According to GGA-PBE, AgLiSO<sub>4</sub> [#173] has a volume per atom of 13.4 Å³ per atom. At the rSCAN level, tantalum phosphide (TaP) [#109] ([100] axis strained uniaxially by -1.6%) shows a strain energy of 3.577 meV per atom and a stress along the uniaxial loading direction (positive for tension) of -4.629 GPa. According to GGA-PBE, Co<sub>5</sub>B<sub>2</sub>P [#140] has a heat of formation of -0.36 eV atom⁻¹. When GaAs (F-43m) is measured, the volume is 22.59 Å³/atom (diffraction). According to LDA, NaCl-type gallium(III) arsenide has a volume per atom of 18.3 Å³ per atom. Measurements on CuSO4 (chalcocyanite, Pnma) find a density of 3.89 g/cm³ (calculated from the cell, X-ray cell). At the GGA-PBE level, copper(II) sulfate (CuSO<sub>4</sub>) [#216] shows a crystallographic density D<sub>x</sub> of 2.155 g/cc, a nearest-neighbor distance averaged over all atoms of 1.555 Å, a lattice constant a of 7.894 Å and an average nearest-neighbor distance at the 4-coordinate Cu site of 1.940 Å. At the optB88-vdW level, ZrSiN2O [Cc] shows a CBM effective mass of 2.27 m_0. According to LDA, Bi<sub>4</sub>AsO<sub>4</sub>I [#12] (remark: doubtful: it includes the strain energy of another functional's geometry) has a heat of formation of -1.14 eV atom⁻¹. According to GGA-PBE, HfWO<sub>5</sub> [#107] (remark: doubtful) has a CBM effective mass of 0.45 m_0.